Computed values

orthorhombic In3GaSbAs3 [Pmm2], ε_biax = -1% in the (001) plane; r²SCAN; lattice constant a 4.267 Å; lattice constant b 4.292 Å; cell length c 12.38 Å; crystal density 5.570 g/cc; average nearest-neighbor distance ⟨dNN⟩ 2.608 Å; minimum first-shell coordination distance d_min of As 2.521 Å
tetragonal LiOH (lithium hydroxide) [P4/nmm]; PBE+D3(BJ); lattice constant a 3.507 Å; crystal density 1.592 g/cc; average nearest-neighbor distance ⟨dNN⟩ 1.295 Å; minimum first-shell coordination distance d_min of O 0.970 Å; longest O bond length in the first coordination shell 0.970 Å; vs experiment: a = 3.549, c = 4.334 Å (tetragonal, single crystal, single-crystal neutron diffraction), density = 1430 kg/m³
orthorhombic CuCoNiO4 [Pnma]; PBE+U; lattice constant a 9.363 Å; lattice constant b 6.249 Å; cell length c 5.074 Å
2H-BaMnO3 [P63/mmc], no spin; GGA-PBE; lattice constant a 5.738 Å; cell length c 4.786 Å; crystal density 5.846 g/cc; average nearest-neighbor distance ⟨dNN⟩ 2.092 Å; vs experiment: BaMnO3 (P63/mmc): a = 5.699, c = 4.815 Å (diffraction); BaMnO3 (β, hexagonal, P63/mmc): density = 6.07 g/cm³ (pycnometry)
orthorhombic ordered W0.5Mo0.5N [Pmm2]; r²SCAN; lattice constant a 2.860 Å; lattice constant b 2.872 Å; cell length c 4.967 Å; crystal density 12.53 g/cc; average nearest-neighbor distance ⟨dNN⟩ 2.171 Å; minimum first-shell coordination distance d_min of W 2.154 Å
Rb2Ca2AsSb [P4mm]; GGA-PBEsol; lattice constant a 5.214 Å; cell length c 8.157 Å; crystal density 3.354 g/cc; average nearest-neighbor distance ⟨dNN⟩ 3.199 Å; minimum first-shell coordination distance d_min of Ca 2.962 Å; longest Ca bond length in the first coordination shell 3.120 Å
TaMoCo6 [P-6m2]; GGA-PBEsol; lattice constant a 5.069 Å; cell length c 4.061 Å; crystal density 11.58 g/cc; average nearest-neighbor distance ⟨dNN⟩ 2.454 Å; minimum first-shell coordination distance d_min of Ta 2.535 Å; longest Ta bond length in the first coordination shell 2.550 Å
monoclinic NbAs2 (niobium diarsenide) [C2/m], under uniaxial strain of +1% in the [100] direction; GGA-PBEsol; lattice constant a 9.427 Å; lattice constant b 3.358 Å; cell length c 7.777 Å; crystal density 7.539 g/cc; average nearest-neighbor distance ⟨dNN⟩ 2.607 Å; minimum first-shell coordination distance d_min of As 2.469 Å; vs experiment: NbAs2 (monoclinic C12/m1, C2/m): a = 9.356, c = 7.797 Å (powder XRD, on the paper's own axes); unstrained NbAs2 (monoclinic, C2/m): density = 7.41 g/cm³
orthorhombic Na2TaNbO6 [Pmm2], under 12 GPa; r²SCAN; lattice constant a 3.867 Å; lattice constant b 7.733 Å; cell length c 3.908 Å; crystal density 5.908 g/cc; average nearest-neighbor distance ⟨dNN⟩ 2.035 Å
LaAsTe [Pnma]; r²SCAN; lattice constant a 7.934 Å; lattice constant b 4.199 Å; cell length c 10.40 Å; crystal density 6.545 g/cc; average nearest-neighbor distance ⟨dNN⟩ 3.008 Å; minimum first-shell coordination distance d_min of La 3.131 Å; vs experiment: a = 7.835, b = 4.172, c = 10.299 Å (153 K, on the paper's own axes)
tetragonal Ta2NbCo9 [P4/mmm], under 10 GPa; GGA-PBE; lattice constant a 3.587 Å; cell length c 10.76 Å; crystal density 11.82 g/cc; average nearest-neighbor distance ⟨dNN⟩ 2.535 Å; minimum first-shell coordination distance d_min of Nb 2.533 Å; longest Nb bond length in the first coordination shell 2.536 Å
CrSBr [Pmmn], -1.6% uniaxial strain along [001]; rev-vdW-DF2; lattice constant a 3.529 Å; lattice constant b 4.715 Å; cell length c 7.850 Å; crystal density 4.170 g/cc; average nearest-neighbor distance ⟨dNN⟩ 2.421 Å; minimum first-shell coordination distance d_min of S 2.380 Å; vs experiment: CrSBr (FeOCl-type layered, Pmmn): a = 3.5, b = 4.78 Å (powder, X-ray pair distribution function refinement, on the paper's own axes); unstrained CrSBr (Pmmn): density = 4.099 g/cm³ (single crystal, 294 K, X-ray density, single-crystal X-ray diffraction)